DFT results

Cr1 N2 Zr1 (C2/m, No. 12) (120° magnetic spiral) was studied in WC, where its DOS within ~0.4 eV of EF equals 0.475 states/eV per atom, its maximum local spin moment equals 1.797 μ_B and its E − E(FM start) equals 136.2 meV per Cr atom.

β-bismuth ferrite (at 2 GPa) was studied in PBEsol (remark: not the ground state; doubtful), where its atomic volume equals 11.1 Å³ per atom. In experiments on BiFeO3 (R3c) at ambient pressure, the volume is 12.46 Å³/atom (298 K, diffraction).